Computed values

[DFT-PBEsol] ScGe3 (Cmcm): incompressibility = 89 GPa
[DFT-r2SCAN] YBiSc2(BO3)4 (R-3): incompressibility = 156 GPa
[r2SCAN+rVV10] LaCdAsSe (Pmmn): incompressibility = 65 GPa
[DFT-r2SCAN] Ba2In2O5 (Pbam): incompressibility = 100 GPa
[DFT-r2SCAN] LaNbO4 (I41/amd): incompressibility = 115 GPa; vs experiment: LaNbO4 (C2/c): bulk modulus = 111 GPa (high-pressure study to 3.3 GPa)
[DFT-r2SCAN] Cu2TiO3 (Pccm): incompressibility = 124 GPa
[r2SCAN+rVV10] AlAsO4 (Cmmm): incompressibility = 243 GPa; vs experiment: AlAsO4 (trigonal, P3121): bulk modulus = 36 GPa
[DFT-r2SCAN] CdPoO3 (R-3): incompressibility = 81 GPa
[DFT-r2SCAN] AcBeGe (P63/mmc): incompressibility = 74 GPa
[DFT-r2SCAN] TiMoAl2Si2 (Amm2): incompressibility = 151 GPa
[DFT-r2SCAN] ZnAl2As2Te (Pmn21): incompressibility = 66 GPa
[r2SCAN+rVV10] NaCaAlH2F4 (P321): incompressibility = 55 GPa
[DFT-r2SCAN] NdRu2Ge2 (I4/mmm): incompressibility = 135 GPa
[r2SCAN+U] K2Ni2C6O15 (R-3c): incompressibility = 40 GPa
[DFT-r2SCAN] Sr7Si21N32 (Pm): incompressibility = 169 GPa
[DFT-r2SCAN] Mn2FeGaAl2 (P4/mmm): incompressibility = 112 GPa
[DFT-r2SCAN] MgRhIn2 (Cmcm): incompressibility = 83 GPa
[DFT-PBEsol] SrLa2BeN3 (P4/mmm): incompressibility = 102 GPa
[DFT-r2SCAN] NaAuIn3Pb (Cmcm): incompressibility = 46 GPa
[DFT-r2SCAN] scheelite-type SrMoO4: incompressibility = 73 GPa; vs experiment: bulk modulus = 71 GPa (scheelite, powder, 300 K, high-pressure x-ray diffraction)
[DFT-r2SCAN] Sc5GeS5 (C2/m): incompressibility = 83 GPa
[DFT-r2SCAN] Ca10Ac5P4NI20 (P1): incompressibility = 11 GPa
[DFT-r2SCAN] La2Po2O (Ibam): incompressibility = 54 GPa
[r2SCAN+rVV10] Ag2CuNbTe4 (P-42m): incompressibility = 28 GPa
[DFT-r2SCAN] Sr2TiGeO6 (Fm-3m): incompressibility = 194 GPa
[DFT-r2SCAN] alpha-Zr (P63/mmc): incompressibility = 95 GPa; vs experiment: bulk modulus = 92 GPa (hcp (alpha), 300 K, XRD P-V-T data)
[DFT-r2SCAN] Ti9In4C6 (P-3m1): incompressibility = 150 GPa
[DFT-r2SCAN] MgCoAlO4 (P4122): incompressibility = 207 GPa
[DFT-PBEsol] Ta4Ni4In3Ga (P-43m): incompressibility = 167 GPa
[DFT-r2SCAN] ZrPdBi (F-43m): incompressibility = 109 GPa
[r2SCAN+rVV10] Cs4Pt3O3(TeO3)2 (P31m): incompressibility = 37 GPa
[DFT-r2SCAN] HfOs2Al2 (I4/mmm): incompressibility = 221 GPa